Computed values

delafossite silver indium oxide, Zr substituting for Ag, 1 in 16 / MACE-MPA-0 (machine-learned potential) / energy of substitution: -2.54 eV
CaAu5Ge2 (Immm) / HSEsol / average DOS within approximately ±0.4 eV of the Fermi level: 0.271 states/eV per atom
Zr6Al2P (P-62m) / DFT (LDA) / average DOS within approximately ±0.2 eV of the Fermi level: 1.089 states/eV per atom
hexagonal Ta$_2$RuAl$_3$ (10$\bar{1}$0) surface (P6$_3$/mmc), 4.4 Å film / r2SCAN+SOC / work function: 3.96 eV
trigonal CsMnBiCl$_6$ (P312), neutral Cl-site vacancy, 27-atom cell / DD-r2SCANH / max. atomic spin moment m$_s$: 4.656 μB
rhombohedral Pt$_2$Cu (R$\bar{3}$m) / BEEF-vdW / average DOS within approximately ±0.2 eV of the Fermi level: 0.904 states/eV per atom / mean Fermi velocity ⟨v$_F$⟩: 5.010 10⁵ m/s
tetragonal vanadium(IV) oxide (I4/m) / DFT-PBEsol / cell volume per atom: 11.7 Å3/atom [experiment: VO2 (P21/c): volume 9.79 Å³/atom (diffraction)]
tetragonal La$_2$Zn$_7$Ga (P$\bar{4}$m2), neutral Zn-site vacancy (site 4 of 5), 30-atom cell / DFT-r2SCAN / average DOS within approximately ±0.4 eV of the Fermi level: 0.579 states/eV per atom
orthorhombic Sr$_2$Pd$_4$InAs$_3$ (C222), La substituting for Sr, 1 in 6 / SevenNet-l3i5 (machine-learned potential) / energy of substitution: -0.75 eV
Ca2Pd6Ga (C2/m), In substituting for Pd (11-fold site), 1 in 24 / DFT (LDA) (remark: doubtful: it includes the strain energy of another functional's geometry) / energy of substitution: -0.29 eV
hexagonal Sc$_3$Ru$_2$PdIn$_3$ (10$\bar{1}$0) surface (P$\bar{6}$2m), 13.2 Å film / DFT-PBEsol / γ$_{surf}$: 1.48 J m⁻²
tetragonal La$_3$GeN (1 0 0) surface (P4/mbm), 7.0 Å film / r2SCAN+rVV10+SOC / computed band-gap energy: 0.00 eV
tetragonal ordered NbW$_{0.8}$Mo$_{0.2}$ (1 0 1) surface (P4/mmm), 12.6 Å film / HISS (remark: doubtful: it includes the strain energy of another functional's geometry) / γ$_{surf}$: 3.55 J m⁻²
tetragonal Hf$_4$VC$_5$ (I4/mmm), neutral Hf-site vacancy (site 2 of 2), 50-atom cell / rev-vdW-DF2 / average DOS within approximately ±0.4 eV of the Fermi level: 0.317 states/eV per atom
CoNiAgAl3 (I4/mmm) / mBEEF / average DOS within approximately ±0.4 eV of the Fermi level: 0.490 states/eV per atom
Li2PbO3, (010) film, about 14 Å thick, with Zr for the outermost Pb / HISS+SOC / computed minimum direct band gap: 2.673 eV
orthorhombic TiVO$_4$ (Pca2$_1$), Cr substituting for vanadium, 12.5% Cr / DFT-r2SCAN / total magnetic moment per cell: 9 μB / max. atomic spin moment m$_s$: 2.457 μB
monoclinic Ge$_2$Sb$_2$SeTe$_4$ (0 1 0) surface (Cm), 5.9 Å film / PET-OMat-S (machine-learned potential) / γ$_{surf}$: 0.04 J m⁻²
Mg3Sc4Cu (P4/mmm), (110) surface, 6.9 Å film / DFT-HSE06 / computed band-gap energy: 0.00 eV
Fe7CoB4 (Amm2), Cu substituting for Fe (site 2 of 5), 1 in 21 / DFT-PBEsol / average DOS within approximately ±0.4 eV of the Fermi level: 0.840 states/eV per atom / degree of spin polarisation around E$_F$: -13.27 % / total magnetic moment per cell: 35.86 μB / max. atomic spin moment m$_s$: 1.881 μB
orthorhombic ordered In$_{0.4}$Ga$_{0.6}$P$_{0.2}$As$_{0.8}$ (Imm2) / DFT-r2SCAN / heat of formation: -0.42 eV per atom
BaMn2Al9 (P6/mmm) / DFT-PBEsol / bulk modulus B$_0$: 75 GPa
monoclinic In$_5$Ga$_2$P$_4$As$_3$ (Cm), neutral In-site vacancy (site 2 of 5), 42-atom cell / DFT (LDA) / computed ε(lowest unoccupied) − ε(highest occupied): 0.000 eV
AgCuFe2O4 (P-6m2) / r2SCAN+rVV10 / max. atomic spin moment m$_s$: 4.053 μB